aluminum sulfide (Al2S3) [R-3c, No. 167], (0001) slab, 10.9 Å thin film by DFT (PBEsol) -> surface formation energy 0.3 J/m^2
copper gallium sulfide (CuGaS2) [P3m1, No. 156], (11-20) slab, 7.5 Å thin film by DFT (PBEsol) -> electron affinity χ 4.2 eV
AgAl5(100) surface [C2/m, No. 12], 7.1 Å thin film by PW91 (remark: doubtful) -> near-Fermi-level density of states (DOS, window half-width ≈ 0.2 eV) 0.497 states/eV per atom
CoPd5I2 [I4/mmm, No. 139], atomically thin sheet, number of layers: 2 by DFT (r2SCAN) (remark: doubtful: the cells may be in different spin or electronic states, so their differences needn't come from the stated change) -> total magnetic moment per atom 0.5 μ_B/atom
KYAl8 [C2/m] by DFT (PBE) (remark: doubtful: it includes the strain energy of another functional's geometry) -> enthalpy of formation -0.1 eV atom⁻¹
WGeSi [I4mm, No. 107] by MACE-MPA-0 (machine-learned potential) -> volume 14 Å^3/atom
C40 NbSi2 [P6422], (0001) surface, 17.5 Å film by DFT (r2SCAN) -> near-Fermi-level density of states (DOS, window half-width ≈ 0.2 eV) 0.549 states/eV per atom
Al3In [I4/mmm, No. 139] by PET-OMAD-S (machine-learned potential) -> volume 19 Å^3/atom
chalcopyrite NaPN2 [I-42d] by HSE06+D3(BJ)-ATM -> computed bandgap 6.2 eV
Ba4I5Cl3 [Pm, No. 6] by DFT (LDA) -> static relative permittivity 9
3R-tantalum diselenide by DFT (PBEsol) -> computed bandgap 0.0 eV; vs lab value: band gap = 0 eV (a metal, no gap)
GeSi3 [R3m], (11-20) surface, 7.8 Å film, hydrogen-capped by DFT (PBEsol) -> valence band maximum below the vacuum level 4.6 eV
In3Ga2N2As3 [Cm] by DFT (PBE) -> volume 21 Å^3/atom
3R-MoS2 [R3m], sheet, 3 layers by LDA (VWN) -> computed bandgap 1.0 eV
Sb4Se3Te3 [P-1, No. 2] by PBE+D3(BJ) -> unit-cell parameter a 4.149 Å, lattice parameter b 7.197 Å, lattice parameter c 9.977 Å
Hg5Se2Te3(11-20) surface [R3m, No. 160], 6.8 Å thin film by DFT (PBEsol) -> avg. NN distance r_NN 2.683 Å, film thickness measured between the outermost atomic centers 5.052 Å, shortest nearest-neighbor distance 2.592 Å
ScAg2(001) surface [I4/mmm, No. 139], 4.5 Å thin film by DFT (PBE) -> avg. NN distance r_NN 2.966 Å, film thickness measured between the outermost atomic centers 3.117 Å, shortest nearest-neighbor distance 2.966 Å
HfPt2S6 [P-31m] by rVV10 -> computed E_g (direct) 1.177 eV
BiSbSeTe2, neutral Te on the Se site (Te_Se) in a sheet, cell size N_atoms = 35 by SCAN -> valence band maximum below the vacuum level 5.3 eV
CoFe(110) surface [Cmme, No. 67], 9.1 Å thin film by PW91 -> near-Fermi-level density of states (DOS, window half-width ≈ 0.2 eV) 1.028 states/eV per atom, DOS spin polarization near E_F -40.98 %, max. atomic spin moment m_s 2.691 μB
cuprite cuprous oxide, neutral H interstitial (H_i), cell size N_atoms = 24 by DFT (PBEsol) (remark: doubtful: the moment doesn't fit the electron count, so bands are partly filled on this k-mesh) -> computed energy of the lowest unoccupied state relative to the highest occupied state 0.000 eV
MgZnO2 [R3m] by HSEsol -> computed widest DOS gap near the Fermi level E_F 3.294 eV, computed energy of the lowest unoccupied state relative to the highest occupied state 3.294 eV; vs lab value: MgZnO2 (alloy, P63mc): band gap = 4.5 eV (film)
CuTeBr [Fddd, No. 70], atomically thin sheet, 1 layer thick by rSCAN -> valence band maximum below the vacuum level 5.2 eV
CrTiHfN3 [Imm2], (010) surface, 6.5 Å film by vdW-DF-cx -> total magnetic moment per atom 0.4 μ_B/atom